CuSc [Cmcm, no. 63], (010) surface, 14.8 Å thick by PBEsol → WF 3.52 eV
ordered MoSe₀.₂₅S₁.₇₅ [Cm, no. 8], neutral S monovacancy (site 4 of 7), 24-atom supercell, referenced to the pure elements by MACE-MPA-0+D3(BJ) (machine-learned potential) → ΔEf 3.11 eV
NiAg₃, (111) slab, ~9 Å thick by LDA → WF 4.96 eV
AlGa5P3As3 [Cm] by PBEsol → density 4.485 g/cm^3, average nearest-neighbor distance 2.381 Å, cell parameter a 6.798 Å, b-axis length 11.77 Å, c-axis length 6.802 Å, conventional unit cell angle β 109.4 °
alpha-cristobalite SiO₂ [P4₁2₁2, no. 92] by HSE06@PBE → calculated band gap 7.33 eV; vs observed: SiO2 (phase not stated): band gap = 9.0 eV (300 K)
Pb2ZrTiO6 [P4mm] by MACE-MPA-0 (machine-learned potential) → volume 14.7 Å^3/atom
MgPbO₂ [P4/nmm, no. 129], neutral Pb monovacancy, cell size N_atoms = 32 by r2SCAN (remark: doubtful: the moment doesn't fit the electron count, so bands are partly filled on this k-mesh) → net spin magnetization integrated over the cell 1.175 μ_B, largest atomic spin magnetic moment 0.101 μ_B
cubic BAs, (110) surface, 15.2 Å thick by PET-MAD-S 1.6 (machine-learned potential) → surface energy σ 1.60 J/m^2
Zr₂TaC₃ [P3̄m1, no. 164], neutral Zr monovacancy, cell size N_atoms = 24 by PBEsol → average DOS within approximately ±0.4 eV of the Fermi level 0.301 states/eV per atom
ZrNi2 [Fd-3m], Ti substituting for Zr, 25% Ti by PBEsol → average DOS within approximately ±0.4 eV of the Fermi level 1.094 states/eV per atom
Bi₃SbSeTe₅ [P1, no. 1], Ti at the Bi position (next to 1 Se and 5 Te), 1/9 substitution by PBE+D3(BJ) → cell parameter a 4.310 Å, b-axis length 7.409 Å, c-axis length 10.26 Å, mean dopant–neighbour distance over the 6 closest atoms 2.814 Å, change in average atomic volume -2.326 %
BeAl₂O₄ [P2₁/m, no. 11] by r2SCAN → volume 10.3 Å^3/atom; vs observed: BeAl2O4 (Pnma): volume = 8.14 Å³/atom (diffraction)
β-Si₃N₄, S at the N position (site 1 of 2), 1/16 substitution by PBEsol (remark: doubtful: it includes the strain energy of another functional's geometry) → substitutional energy 5.54 eV
SnSSe [P3m1], sheet, 3 layers by HSE06 (remark: doubtful) → electron affinity 4.85 eV
CoNiO2 [R-3m] by PBEsol (remark: not the ground state) → average DOS within approximately ±0.4 eV of the Fermi level 1.132 states/eV per atom, degree of spin polarisation around EF -46.95 %, largest atomic spin magnetic moment 2.258 μ_B
δ-HfN, (001) surface, 11.3 Å thick by revPBE → average DOS within approximately ±0.2 eV of the Fermi level 0.325 states/eV per atom
ordered In₁.₅Ga₀.₅NAs [P4̄m2, no. 115], Sn at the As position (site 2 of 3), 25% Sn doping by PBEsol (remark: doubtful) → average DOS within approximately ±0.4 eV of the Fermi level 0.240 states/eV per atom
AsSbI₆ [R3, no. 146] by SevenNet-0+D3(BJ) (machine-learned potential) → volume 39.3 Å^3/atom
Sn₃PbSe₄ [Pm3̄m, no. 221], neutral antisite Pb on the Se sublattice (next to 6 Sn), 32-atom supercell, referenced to the pure elements by PBEsol → ΔEf 1.95 eV
GePtS2Se2 [P2/m], sheet, 1 layer by PBEsol → electron affinity 4.83 eV
Al₂GeSiO₇ [Cm, no. 8], (010) surface, 11.8 Å thick by r2SCAN → calculated band gap 3.60 eV
HgSnCO [R3m, no. 160], (112̄0) surface, 3.6 Å thick by r2SCANh → calculated min. direct gap 1.714 eV
ordered Si₁.₅Ge₀.₅C [C222₁, no. 20], (110) surface, 9.1 Å thick by HSE06@PBE → calculated min. direct gap 1.313 eV
Al₄GeO₈ [C2/m, no. 12] by rigid-ion Morse (force field) (remark: without LO-TO splitting) → highest optical phonon frequency at Γ 954 1/cm
C [Fd-3m], (110) surface, 6.3 Å film, hydrogen-capped by PBEsol → electron affinity 1.03 eV
CrGe₂Se₂S [Immm, no. 71] by PET-OMat-S (machine-learned potential) → formation enthalpy -0.21 eV/atom
InOCl [Pmmn, no. 59], free-standing 2D crystal, 2 monolayers by PBE+D3(BJ) (remark: doubtful) → hole eff. mass (directional harmonic avg.) 1.321 m₀
4H-SnS₂, free-standing 2D crystal, number of layers: 1 by PBE+D3 → calculated min. direct gap 1.835 eV; vs observed: bulk SnS2 (CdI2 type, P-3m1): smallest direct gap = 2.88 eV (single crystal, forbidden direct transitions, optical absorption)
TiCrS₄ [P2/m, no. 10] by rev-vdW-DF2 → formation enthalpy -1.08 eV/atom
HP3-SiS₂ by WC → volume 21.6 Å^3/atom; vs observed: volume = 21.34 Å³/atom (diffraction)
In₂GeSiO₇ [Cm, no. 8] by HSE06@PBE → calculated largest energy gap near the Fermi level 3.944 eV, calculated gap between the highest occupied and lowest unoccupied levels 3.944 eV
orthorhombic PtSi [Pnma, no. 62], (001) surface, 9.0 Å thick by PBE → surface energy σ 1.44 J/m^2